Calculated properties

| Formula | Symmetry | Method | Remark | Result | lab value |
|---|---|---|---|---|---|
| HgMg<sub>5</sub>Se<sub>4</sub>Te<sub>2</sub> | P3m1, No. 156 | PBEsol | - | cell volume per atom 28.8 Å³/atom | - |
| MoSnS2Se2 | C2/m | r²SCAN | doubtful: it includes the strain energy of another functional's geometry | enthalpy of formation -0.44 eV per atom | - |
| Cs<sub>2</sub>HgSe<sub>2</sub> | C2/m, No. 12 | HSEsol | - | calculated electronic band gap 2.44 eV | Cs2HgSe2 (Pbam): optical gap = 3.0 eV (at an unstated temperature, by diffuse reflectance, on a powder) |
| CdGa2SiO6 | R3 | vdW-DF3-opt1 | doubtful | hole effective mass m<sub>h</sub>* harmonically averaged over directions 2.161 mₑ | - |